DFT results

PET-OMat-S (machine-learned potential) gives TaAlCo3Ni in R3m a volume of 12.2 A^3/atom. GAM gives Cd4HgSe5 in I4/mmm, no. 139 a volume of 26.0 A^3/atom. DFT (r2SCAN) gives Lu2CoGa8 in P4/mmm a volume of 17.0 A^3/atom. DFT-PBEsol predicts that Cd7ZnSeTe7 in R3m (-2% biaxial strain in the (0001) plane) has a volume of 32.0 A^3/atom. DFT (LDA) gives Ir5Ni2Si2Ge2 in P3m1, no. 156 a volume of 13.6 A^3/atom. MACE-MPA-0 (machine-learned potential) gives Hf2InTe4 in P2/m, no. 10 a volume of 34.0 A^3/atom. DFT-PBEsol predicts that Cu2GeSeTe2 in Cmc2_1, no. 36 has a volume of 24.5 A^3/atom. SG4 gives delta-NbNi3 (-1% [100] uniaxial strain) a volume of 11.9 A^3/atom. Experiment gives unstrained NbNi3 (Pmmn) a volume of 12.44 Å³/atom (diffraction). DFT (r2SCAN) predicts that Hg3Be2S5 in R3m, no. 160 (-3% [0001] uniaxial strain) has a volume of 20.9 A^3/atom. DFT (r2SCAN) predicts that InAlB2Sb4 in I-42m, no. 121 has a volume of 24.8 A^3/atom. DFT-PBEsol gives VCr2Mn3 in P4/mmm, no. 123 a volume of 11.0 A^3/atom. PET-MAD-S 1.6 (machine-learned potential) predicts that Pb3ZrTi2O9 in Cmmm, no. 65 (at p = 6 GPa) has a volume of 12.5 A^3/atom.